First-principles data

## Na₂CdSi (space group F4̄3m, #216)
PBE results
formation energy: 0.04 eV/atom

## YLuO3 (space group P3m1), -1% biaxial strain in the (0001) plane
PBE results
electron effective mass: 0.48 m_e

## Li₂Cu₂SeTe (space group P4mm, #99)
PET-OMAD-S (machine-learned potential) results
lowest optical phonon at the zone centre (negative if imaginary): 41.69 cm⁻¹

## Sr₂HfZrO₆ (space group P4/mmm, #123), at 6 GPa
PET-OMat-S (machine-learned potential) results
bulk modulus: 183 GPa

## HfSSe, nanosheet, +1.6% uniaxial strain along a shortest lattice vector
r²SCAN results
remark: doubtful
electron affinity: 4.90 eV

## Bi2Se3, sheet
HSE06@PBE results
electron affinity: 4.21 eV

## Ru₇Fe₅B₃ (space group P2/m, #10)
PBE results
largest spin moment on one atom: 2.680 μB

## ZnIn₂SiO₆ (space group P4/mmm, #123)
PBEsol results
formation energy: -1.38 eV/atom

## ordered KCl₀.₅Br₀.₅ (space group P4/mmm, #123)
PET-MAD-S 1.6+D3(BJ) (machine-learned potential) results
volume: 32.7 Å³/atom

## Y3Ru (space group Pnma), -3% biaxial strain in the (001) plane
RPBE results
calculated band gap: 0.00 eV

## GeSiCSn (space group Pmm2, #25), at 4 GPa
rev-vdW-DF2 results
density of states within about 0.2 eV of the Fermi level: 0.268 states/eV per atom
mean Fermi velocity: 8.473 10⁵ m/s

## Ge4HfSnO8 (space group P2/m)
PBEsol results
hole mass (harmonic mean over directions): 1.217 m_e

## Co₂PdNi (space group P6̄m2, #187)
EAM (force field) results
remark: without LO-TO splitting
highest zone-center phonon: 298 cm-1

## BiSb₅Se₃Te₆, nanosheet, -0.75% uniaxial strain along a shortest lattice vector
revPBE+D3(BJ) results
remark: doubtful: the k-points may have missed a band edge, or a crossing of bands
hole mass (harmonic mean over directions): 0.364 m_e

## Li₆PBi (space group P6̄m2, #187), +0.75% biaxial strain in the (0001) plane
PBE results
lowest optical phonon at the zone centre (negative if imaginary): 77.10 cm⁻¹

## Sc₂GaAlO₆ (space group P6̄m2, #187)
rVV10 results
calculated smallest direct gap: 3.330 eV

## GaAlPBi (space group Pmm2, #25), on the lattice of GaAlPSb
PBEsol results
shear modulus (Hill average): 28.63 GPa
Young's modulus (Hill average): 75.69 GPa
Poisson's ratio (Hill average): 0.322
longitudinal speed of sound in a polycrystal: 4.356 km/s
transverse speed of sound in a polycrystal: 2.233 km/s
elastic Debye temperature: 256.9 K

## WS2 (space group P63/mmc), +3.6% biaxial strain in the (0001) plane
GFN1-xTB (tight binding) results
volume: 18.1 Å³/atom
measured: unstrained WS2 (P63/mmc): volume = 17.68 Å³/atom (diffraction)

## CaFe₂HfO₆ (space group R32, #155)
PBE results
volume: 10.7 Å³/atom

## trigonal Se (space group P3221), -1% biaxial strain in the (0001) plane
LDA results
energy relative to the unstrained cell: 1.077 meV/atom
mean in-plane stress, positive in tension: -0.498 GPa

## epsilon-triiron nitride
RPBE results
remark: doubtful: it includes the strain energy of another functional's geometry
formation energy: 0.02 eV/atom

## ordered PdGe₀.₅Si₀.₅ (space group Pmc2₁, #26)
PBE results
volume: 15.9 Å³/atom

## YbZrWO₆ (space group P4mm, #99)
PBEsol results
formation energy: -2.98 eV/atom

## Ga5AsSb4 (space group I-4)
PBEsol results
lattice constant a: 9.519 Å
lattice constant c: 6.024 Å
density: 5.540 g/cm³
mean distance to the nearest neighbour: 2.555 Å

## Zn4SnSiO8 (space group I-4)
PET-OMat-S (machine-learned potential) results
lowest optical phonon at the zone centre (negative if imaginary): 85.73 cm⁻¹

## MoO3 (space group Pm-3m)
PET-OMAD-S (machine-learned potential) results
bulk modulus: 217 GPa

## In₃Ga₂P₂As₃ (space group R3m, #160), +1% biaxial strain in the (0001) plane
PBEsol results
volume: 25.2 Å³/atom

## MgZn₅O₆ (space group P3m1, #156), -0.8% biaxial strain in the (10-10) plane
vdW-DF results
remark: doubtful: the differences between the cells may be largely numerical noise or rounding
electron effective mass: 0.22 m_e

## Hg2SSe (space group Cm)
Stillinger-Weber (force field) results
remark: without LO-TO splitting
highest zone-center phonon: 342 cm-1

## In₃NP₂ (space group P3m1, #156)
PBEsol results
volume: 21.9 Å³/atom

## SrSn₂Si₂ (space group P3̄m1, #164)
PBE results
density: 4.634 g/cm³
mean distance to the nearest neighbour: 2.818 Å
lattice constant a: 4.760 Å
lattice constant c: 6.961 Å
mean distance from the Sn site to its 4 nearest neighbours: 2.786 Å

## Ga4Al4P3As5 (space group Pm), +1.6% uniaxial strain along [010], other dimensions held
GFN1-xTB (tight binding) results
energy relative to the unstrained cell: 1.970 meV/atom
uniaxial stress, positive in tension: 1.707 GPa